DFT results

compound, space group, system, observed, method, result
SnSb2Te4, "R-3m, #166", -, -, N12-SX, theoretical band gap 0.5 eV
SrNiAuCd, R3m, -, -, TASK, DOS within ~0.2 eV of E_F 0.369 states/eV per atom; Fermi velocity averaged over the Fermi surface 6.129 10⁵ m/s
Pd2Cu3In, "P-62m, #189", -, -, PET-MAD-S 1.6 (machine-learned potential), volume per atom 14 Å3/atom
CaAgAsO4, "Cmcm, #63", -, -, PBEsol, theoretical band gap 1.3 eV
HfTiSe2Te2, "Pm, #6", -, -, r²SCAN, DOS within ~0.2 eV of E_F 0.261 states/eV per atom
hcp Ag, P63/mmc, +1.5% shear strain between [11-20] and [0001], "unstrained Ag (Fm-3m): band gap 0 eV (a metal, no gap)", PBEsol+D3(BJ), theoretical band gap 0.0 eV
ZrAgPdAu, Pmmm, -, -, MACE-MPA-0 (machine-learned potential), softest optical mode frequency at q = 0 (negative if unstable) -64.82 cm^-1
In2PSb, "C2/m, #12", -, -, r²SCAN, volume per atom 24 Å3/atom